Calculated properties

Tc2PdPtO8 in P-1 was studied in SevenNet-0 (machine-learned potential), where its vt (polycrystal) equals 2.692 km/s and its Debye temperature (elastic) equals 402.8 K.
Ge3HfLa in P6_3/mmc, hexagonal was studied in PET-MAD-S 1.6 (machine-learned potential) (remark: without LO-TO splitting), where its ω_max(Γ) equals 282 cm-1.
Within SOGGA, the Bi(Ge) defect in GeS2Sc3 in P-3m1, trigonal (on 1 of 4 sublattice sites) is found to have an average DOS within approximately ±0.4 eV of the Fermi level of 0.448 states/eV per atom.
A 2D form of PtSe3TeV in Pm, monoclinic (1-layer-thick film) was studied in HSE06+D3(BJ), where its maximum atom-resolved spin moment equals 1.341 Bohr magnetons.
The Mo(Ga) defect in chalcopyrite AgGaS2 (on 1 of 10 sublattice sites) was studied in LDA, where its total magnetic moment per cell equals 1 Bohr magnetons and its maximum atom-resolved spin moment equals 0.696 Bohr magnetons.
As2CaCo2 in I4/mmm, tetragonal was studied in GGA-PBEsol, where its lattice parameter a equals 3.962 Å, its c lattice constant equals 10.10 Å, its crystallographic density Dx equals 6.450 g cm⁻³, its mean nearest-neighbour (NN) spacing equals 2.466 Å and its shortest interatomic distance equals 2.305 Å. Experiment gives it c = 10.273 Å (ThCr2Si2-type collapsed tetragonal, x-ray diffraction).
Within HSE, the Mg(Si) defect in A15 Nb3Si in Pm-3n, cubic (on 1 of 8 sublattice sites) is found to have a ΔE_sub of 2.78 eV.
Within r2SCAN+SOC, Nb5Se4 in I4/m, tetragonal (remark: doubtful: it includes the strain energy of another functional's geometry) is found to have a formation energy of -0.80 eV/atom.
A 2D form of Pt2Se10Ta2Ti in Cm, monoclinic (2 layers thick) was studied in HSE06+D3(BJ), where its computed E_gap equals 0.00 eV.
ordered W0.5Mo0.5Al in P4mm, tetragonal was studied in r2SCAN+SOC, where its average DOS within approximately ±0.4 eV of the Fermi level equals 0.476 states/eV per atom.
The (110) surface of Nb4CrN5 in I4/m (9.7 Å film) was studied in GGA-PBEsol, where its surface energy per unit area equals 2.01 J/m2.
Al substituting for In in PdNi4In in F-43m (1 in 4) was studied in HSE (remark: doubtful: it includes the strain energy of another functional's geometry), where its ΔE_sub equals -0.50 eV.
Within HSE, Zr substituting for Hf in Hf4CuSi in P4/mcc (1 in 16) is found to have an average DOS within approximately ±0.4 eV of the Fermi level of 0.735 states/eV per atom.
The Ge(As) defect in As2Sr3 in P-3m1, trigonal (on 1 of 12 sublattice sites) was studied in MS0, where its total magnetic moment per cell equals 1 Bohr magnetons and its maximum atom-resolved spin moment equals 0.227 Bohr magnetons.
The (010) surface of WAlO4 in P21/c (4.5 Å film) was studied in HISS (remark: doubtful: it includes the strain energy of another functional's geometry), where its surface energy per unit area equals 0.96 J/m2.
A neutral Ge-on-Pd antisite in NbPdGe in P-62m (27-atom cell) was studied in GGA-PBEsol, where its average DOS within approximately ±0.4 eV of the Fermi level equals 0.654 states/eV per atom.
A neutral B vacancy in Zr4BN3 in Pm-3m (32-atom cell, from the pure elements) was studied in r²SCAN, where its formation enthalpy equals 0.81 eV.
A neutral Ir vacancy (next to 12 Ir) in Ir3Rh in P4/mmm (32-atom cell) was studied in HSE, where its average DOS within approximately ±0.4 eV of the Fermi level equals 0.791 states/eV per atom.
Cu2Se2SnTe2Zn in Fmm2, orthorhombic was studied in r²SCAN, where its lattice parameter a equals 8.317 Å, its cell length b equals 8.424 Å, its c lattice constant equals 11.81 Å, its crystallographic density Dx equals 5.815 g cm⁻³, its mean nearest-neighbour (NN) spacing equals 2.498 Å and its mean nearest-neighbour (NN) distance of selenium for a coordination number of 4 equals 2.500 Å.
Ca6HfS6Se2 in Fm-3m, cubic was studied in PET-OMAD-S (machine-learned potential), where its mean atomic volume equals 24.2 Å³ per atom.
Within HSE, a (10-10) slab of Co2Cu3Zr3 in P-62m, hexagonal (thickness t = 17.0 Å) is found to have a computed E_gap of 0.00 eV.
A (11-20) slab of Cd3STe3Zn in R3m, rhombohedral (thickness t = 4.4 Å) was studied in HSE, where its mean nearest-neighbour (NN) spacing equals 2.587 Å, its film thickness measured between the outermost atomic centers equals 2.977 Å and its shortest interatomic distance equals 2.464 Å.
The Mo(Ti) defect in SnTi2Zn5 in Pbam, orthorhombic (on 1 of 8 sublattice sites) was studied in N12, where its average DOS within approximately ±0.4 eV of the Fermi level equals 0.418 states/eV per atom.
Sc2Y3 in C2/c, monoclinic was studied in LDA, where its average DOS within approximately ±0.2 eV of the Fermi level equals 1.900 states/eV per atom.